rutile SnO2 (P42/mnm), +0.75% biaxial strain in the (100) plane; QSGW; computed minimum direct energy gap: 3.821 eV; vs lab value: unstrained SnO2 (P42/mnm): band gap = 3.5 eV (approximate)
Ag3V (Pm-3m, cubic); DFT-PBEsol; K0: 117 GPa
AgAlO2 (P63/mmc); r²SCAN0; computed Eg: 3.91 eV; vs lab value: AgAlO2 (Pna21): band gap = 2.95 eV (powder)
PtY2Te (R-3m, rhombohedral); DFT-HSE06 (remark: without LO-TO splitting); highest Γ-point phonon frequency: 177 cm⁻¹
AgCNS (Pnnm, orthorhombic), (001) biaxial strain, ε = +1.5%; DFT-PBEsol; strain-induced change in total energy: 0.628 meV/atom; avg. in-plane stress (+ = tension): 0.321 GPa
chromatite (CrCaO4), pressure: 10 GPa; revTPSS; computed minimum direct energy gap: 2.273 eV
AlGa4P5 (I-4, tetragonal); DFT-r2SCAN; lowest zone-centre optic mode frequency (negative when imaginary): 120.4 cm⁻¹
Ni2W (Immm, orthorhombic), (001) biaxial strain, ε = -2%; r²SCAN+rVV10; computed Eg: 0.00 eV
TiPtS3Te (P3m1); r²SCAN+D3(BJ); density of states within about 0.2 eV of the Fermi energy: 0.364 states/eV per atom
BiInO4 (Cmmm, orthorhombic); DFT-HSE06; CBM effective mass: 0.16 mₑ
TlYSe2 (P6_3/mmc, hexagonal), +2% (0001) biaxial strain, out-of-plane dimension fixed; DFT-PBEsol; lowest zone-centre optic mode frequency (negative when imaginary): 32.67 cm⁻¹; mean high-frequency relative permittivity: 8.283; zero-frequency electronic refractive index (directional average): 2.878; ne − no: 0.128
baddeleyite-type TiO2 (P2_1/c, monoclinic), (001) biaxial strain, ε = -1.5%; DFT-HSE06; volume per atom: 9.4 Å³/atom; vs lab value: unstrained TiO2 (P21/c): volume = 8.68 Å³/atom (diffraction)
Ba2P (I4/mmm, tetragonal); DFT-PBEsol; K0: 31 GPa
VIr2Rh (P4/mmm), +2% biaxial strain in the (110) plane; optB88-vdW; volume per atom: 14.4 Å³/atom
Ti3NbPdPt (I4/mmm); DFT-HSE06; computed Eg: 0.00 eV
Y2Si3 (Fdd2, orthorhombic); vdW-DF2 (remark: doubtful: it includes the strain energy of another functional's geometry); formation energy per atom: -0.35 eV atom⁻¹